Q: What does r²SCAN give for CuSn4 (Ccce)?
A: The average DOS within approximately ±0.4 eV of the Fermi level is 0.408 states/eV per atom.

Q: What does GGA-PBEsol give for WMo3N4 (P-6m2)?
A: The ΔEf is -0.60 eV atom⁻¹.

Task: estimate the PET-OMat-S (machine-learned potential) result for a neutral Si-site vacancy in C11b WSi2 (W-rich limit, 27-atom supercell).
Answer: energy of formation 1.74 eV

Q: What does PBEsol+D3 give for rock-salt BaSe (Fm-3m)?
A: The aggregate compressional wave velocity VP is 3.721 km/s, the isotropic aggregate VS is 2.106 km/s and the θD from elastic constants is 213.9 K.

Task: estimate the LDA result for CdGaAlTe4 (C2).
Answer: hole effective mass (harmonic mean over directions) 0.239 m₀

Q: What does optB86b-vdW give for a neutral H interstitial in inverse spinel MgGa2O4 (Imma) (supercell size: 28 atoms, reference: pure elements) (remark: doubtful: it includes the strain energy of another functional's geometry)?
A: The energy of formation is 2.42 eV.

Q: What does rSCAN give for a substitutional In impurity at the Pb site in PbSnTe2 (Pmma) (25% In substitution)?
A: The average DOS within approximately ±0.4 eV of the Fermi level is 0.185 states/eV per atom.

Q: What does GGA-PBEsol give for YSc4Al2N7 (Cm)?
A: The hole effective mass (harmonic mean over directions) is 0.437 m₀.

When NbC (Fm-3m) is measured, the mean surface energy is 2.35 J/m².
Q: What does GGA-PBEsol give for the (001) B1 NbC surface (t_film = 11.1 Å)?
A: The surface energy σ is 1.71 J/m2.

Q: What does WC give for the (100) GeSiO4 surface (Cmmm) (t_film = 12.3 Å)?
A: The electron affinity χ is 5.23 eV.

Q: What does GGA-PBEsol give for the (110) surface of zinc-blende CdS (F-43m) (12.4 Å film)?
A: The surface energy σ is 0.42 J/m2.

Q: What does GGA-PBE give for the (11-20) NaNCO surface (R3m) (t_film = 5.2 Å)?
A: The calculated min. direct gap is 4.402 eV.

Q: What does GGA-PBEsol give for HfZr2Si3N8 (Pm)?
A: The static εr is 12.0.

Task: estimate the HSE06@PBE result for the (010) AlBN2 surface (Cm) (t_film = 4.1 Å).
Answer: electron affinity χ 3.17 eV

Measurements on TiSi (Pnma) find a formation enthalpy of -145 kJ/mol, or -0.752 eV/atom (direct reaction calorimetry).
Task: estimate the r²SCAN result for FeB-type TiSi (remark: doubtful: it includes the strain energy of another functional's geometry).
Answer: ΔEf -0.80 eV atom⁻¹

Task: estimate the GGA-PBEsol result for a substitutional Al impurity at the Sc site (site 1 of 3) in YSc5N6 (P2/m) (substitution level 1/10).
Answer: substitution energy E_sub 2.27 eV

Q: What does r²SCAN give for the (110) Ti2HgSn surface (Pmmm) (t_film = 9.7 Å)?
A: The average DOS within approximately ±0.2 eV of the Fermi level is 0.910 states/eV per atom.

Experiment gives Si3N4 (amorphous) an electron affinity of 2 eV.
Q: What does HSE give for the (0001) beta-Si3N4 surface (t_film = 7.3 Å)?
A: The electron affinity χ is 3.36 eV.

Task: estimate the Stillinger-Weber (force field) result for Cd6Te5Se (P31m) (remark: without LO-TO splitting).
Answer: highest Γ-point phonon frequency 229 cm⁻¹

Q: What does PBE0@PBE give for the (11-20) surface of RbKCl2 (R-3m) (9.0 Å film)?
A: The calculated energy gap is 6.35 eV.

Experiment gives ZrN (Fm-3m) a work function of 3.9 eV.
Q: What does GGA-PBEsol give for the (001) rocksalt ZrN surface (t_film = 6.8 Å)?
A: The WF is 2.37 eV.

Q: What does MACE-MPA-0 (machine-learned potential) give for Cs2SiAsP (Ima2)?
A: The VRH shear modulus G is 6.19 GPa, the VRH-averaged elastic modulus E is 17.06 GPa, the maximum phonon frequency at Γ (simulation cell) is 419.9 cm⁻¹, the alloy formation enthalpy from the Ibam parent compounds Cs2SiP2 and Cs2SiAs2 is 3.868 meV/atom, the Poisson's ratio (Hill) is 0.378 and the aggregate compressional wave velocity VP is 2.854 km/s.

Q: What does GGA-PBE give for the (11-20) NbMoN2 surface (P63/mmc) (t_film = 5.8 Å)?
A: The average nearest-neighbor distance is 2.064 angstrom, the separation of the film's two opposite outermost atomic planes is 4.274 angstrom and the minimum atomic pair distance r_min is 2.044 angstrom.

Task: estimate the GGA-PBE result for an ultrathin sheet of Pb3BiSb5Te12.
Answer: electron affinity χ 4.43 eV

Task: estimate the GGA-PBEsol result for the (100) WTiO4 surface (I-4m2) (t_film = 5.9 Å).
Answer: WF 4.20 eV

Task: estimate the PET-OMat-S (machine-learned potential) result for the (010) surface of CoFe (P21/m) (6.0 Å film).
Answer: surface energy σ 2.36 J/m2

Task: estimate the LDA result for the (11-20) Ta2CN surface (P3m1) (t_film = 8.1 Å) (remark: doubtful: it includes the strain energy of another functional's geometry).
Answer: surface energy σ 2.09 J/m2

Q: What does HSE06@PBE give for the (001) Ba2SnO4 surface (I4/mmm) (t_film = 20.2 Å)?
A: The calculated min. direct gap is 3.852 eV.

Q: What does SCAN give for ScZn3 (P63/mmc)?
A: The average DOS within approximately ±0.4 eV of the Fermi level is 0.435 states/eV per atom.

Q: What does GGA-PBE give for NiCu (Pm-3m)?
A: The avg. Fermi velocity vF is 2.062 10⁵ m/s and the largest atomic spin magnetic moment is 0.204 μB.

Task: estimate the rev-vdW-DF2 result for a substitutional Si impurity at the N site (site 2 of 2) in BN (P-6m2) (substitution level 1/18).
Answer: lattice constant a 2.525 angstrom, c-axis lattice parameter 7.404 angstrom, average of the 3 shortest interatomic distances from the doping site 1.932 angstrom and relative variation of the volume per atom 15.53 %

Q: What does RPBE give for Ti4MoWNi2Si8 (Cm)?
A: The average DOS within approximately ±0.4 eV of the Fermi level is 0.440 states/eV per atom.